Comparing methods with experiment: resistivity at 300 K

Hf2Ge (I4/mcm): calculated: DFT-PBEsol 21.87 μΩ cm; DFT-r2SCAN 22.91 μΩ cm; the Boltzmann equation for a metal (on r2SCAN's electron-phonon coupling, with PBEsol's spin-orbit correction) 24 μΩ cm | expt.: 40 μΩ cm (polycrystal, 293 K, four-probe)
Nb2CAs MAX phase (P63/mmc): calculated: DFT-PBEsol 17.09 μΩ cm; phonons alone in r2SCAN, at 300 K 18.16 μΩ cm; DFT-r2SCAN 18 μΩ cm | expt.: 130 μΩ cm (211 MAX phase, 300 K)
FeB-type MnB (Pnma): calculated: phonons alone in PBEsol, with the spins held in order, at 300 K 24.83 μΩ cm; DFT-PBEsol 25 μΩ cm | expt.: 57 μΩ cm (293 K)
Be (P63/mmc): calculated: DFT-PBEsol 3.478 μΩ cm; DFT-r2SCAN 3.157 μΩ cm | expt.: 4 μΩ cm (298 K, conductivity); 4.2 μΩ cm (293 K); 3.56 μΩ cm (polycrystal, 293 K, handbook value)
rock-salt LaSe (Fm-3m): calculated: DFT-PBEsol 18.29 μΩ cm; DFT-r2SCAN 23 μΩ cm | expt.: 54.1 μΩ cm; 50 μΩ cm (NaCl type)
Zr3Al2 (P42/mnm): calculated: DFT-r2SCAN 120 μΩ cm | expt.: 85 μΩ cm (293 K)
NiAs-type CrSb: calculated: DFT-PBEsol 35 μΩ cm | expt.: 57 μΩ cm (300 K)
LuNi2B2C (I4/mmm): calculated: the Boltzmann equation for a metal (on r2SCAN's electron-phonon coupling, with PBEsol's spin-orbit correction) 44.34 μΩ cm; DFT-r2SCAN 41 μΩ cm; DFT-PBEsol 39.12 μΩ cm | expt.: 47 μΩ cm (single crystal, 300 K); 36 μΩ cm (single crystal, 300 K, dc transport)